Calculations on lithium aluminum oxide (LiAlO2) (space group P63mc, No. 186) with GW (G₀W₀@r²SCAN) yield a calculated energy gap of 10.1 eV. With HSE06, we obtain for indium hydroxide (In(OH)3) (space group Cc, No. 9) a calculated energy gap of 4.7 eV. When In(OH)3 (Im-3) is measured, the band gap is 5.15 eV. With r2SCAN, we obtain for KSr2Br5 (space group I4/mcm) a calculated energy gap of 5.0 eV. Calculations on Sc2Se4Sr (space group Cmcm, No. 63) with r²SCAN+rVV10 yield a calculated energy gap of 0.8 eV. With HSE06, we obtain for Cl6Li2Pt (space group P-31m, No. 162) a calculated energy gap of 3.5 eV. With HSE06, we obtain for AlGaO6W (space group P-421m, No. 113) a calculated energy gap of 2.9 eV. Calculations on CdCl10Zn4 (space group P42/n, No. 86) with G0W0 with spin-orbit coupling yield a calculated energy gap of 6.4 eV. With an optimally tuned hybrid with spin-orbit coupling, we obtain for AlF5Pb (space group P2/c, No. 13) a calculated energy gap of 8.5 eV. Calculations on aluminum oxyfluoride (AlOF) (space group Pmmn, No. 59) with HSE06 yield a calculated energy gap of 7.7 eV. Calculations on Ho2LaNi2 (space group C2/m, No. 12) with r2SCAN (remark: 4f levels left out) yield a calculated energy gap of 0.0 eV. Calculations on BaPb(BO3)2 (space group R-3) with HSE06+D3 yield a calculated energy gap of 3.9 eV. With r2SCAN, we obtain for ZrPd (space group P4/nmm) a calculated energy gap of 0.0 eV. With HSE06, we obtain for F8PbSn (space group Pmma, No. 51) a calculated energy gap of 4.1 eV. With r²SCAN+rVV10, we obtain for ThPd (space group Pnma) a calculated energy gap of 0.0 eV. With r2SCAN, we obtain for Y2RuPd (space group Fm-3m) a calculated energy gap of 0.0 eV. Calculations on Ag2MoO4 (space group Fd-3m) with r2SCAN yield a calculated energy gap of 2.4 eV. In experiments on it, the optical gap is 3.38 eV (the highest of five samples, the lowest being 3.30 eV, at an unstated temperature, by diffuse reflectance, on a powder). With HSE06, we obtain for BaF4Tl2 (space group I4/mmm, No. 139) a calculated energy gap of 4.0 eV. Calculations on Ho2MgNi2 (space group P4/mbm, No. 127) with r2SCAN (remark: 4f levels left out) yield a calculated energy gap of 0.0 eV. Calculations on Cs2Nb2B2O9 (space group Cm) with HSE06 yield a calculated energy gap of 4.5 eV. With PBEsol, we obtain for Ge5O14Pb3Zn (space group C2, No. 5) a calculated energy gap of 2.4 eV. Calculations on NiBe2 (space group I4/mmm) with PBE yield a calculated energy gap of 0.0 eV. With HSE06, we obtain for rock-salt cesium iodide a calculated energy gap of 5.0 eV. Experimentally, CsI (phase not stated) has a band gap of 6.2 eV (Tl-activated, approximate). With HSE06, we obtain for N6Th3W (space group P1, No. 1) a calculated energy gap of 2.2 eV. Calculations on BiLiO6Te (space group P312, No. 149) with HSE06 yield a calculated energy gap of 2.9 eV. With r2SCAN, we obtain for FeLiP (space group P4/nmm, No. 129) a calculated energy gap of 0.0 eV. Calculations on K3BS3 (space group P21/c) with HSE06 yield a calculated energy gap of 3.7 eV. With r²SCAN+rVV10, we obtain for Al4Hf3S12 (space group C2/m) a calculated energy gap of 0.3 eV. With HSE06, we obtain for As2Bi5NbO16 (space group P2, No. 3) a calculated energy gap of 2.4 eV. With HSE06, we obtain for strontium chromate (SrCrO4) (space group P21/m, No. 11) a calculated energy gap of 4.0 eV. Experimentally, SrCrO4 (P21/c) has a band gap of 2.44 eV. With r2SCAN, we obtain for CuGa2V (space group P4/mmm, No. 123) a calculated energy gap of 0.0 eV. Calculations on Cs2Pt4AuP2 (space group Cmmm) with r²SCAN+rVV10 yield a calculated energy gap of 0.0 eV. Calculations on Cs3F6Y (space group Fm-3m, No. 225) with HSE06 yield a calculated energy gap of 7.8 eV.